Computed values

r2SCAN gives hexagonal Sn6Nb6Tb (P6/mmm) an average volume per atom of 21.4 Å^3/atom. Measurements on it find a volume of 21.12 Å³/atom (293 K, diffraction).
HSE06 gives monoclinic ordered In0.25Al0.75N (Cm) an average volume per atom of 11.6 Å^3/atom.
r2SCAN gives Cs3MnH5 (I4/mcm) an average volume per atom of 24.2 Å^3/atom.
HSE06 gives monoclinic Be2HgSe3 (Cc) an average volume per atom of 20.4 Å^3/atom.
r2SCAN gives monoclinic Hf2Ce5O12 (C2/m) an average volume per atom of 15.1 Å^3/atom.
r2SCAN+rVV10 predicts that Ca2HgZnSe4 (I-42m) has an average volume per atom of 29.9 Å^3/atom.
r2SCAN predicts that tetragonal Nb4Sr3Li2O13 (I4/mmm) has an average volume per atom of 12.4 Å^3/atom.
r2SCAN gives cubic Pt3Gd (Pm-3m) an average volume per atom of 17.5 Å^3/atom. Experiment gives Pt3Gd (Pm-3m) a volume of 17.12 Å³/atom (diffraction).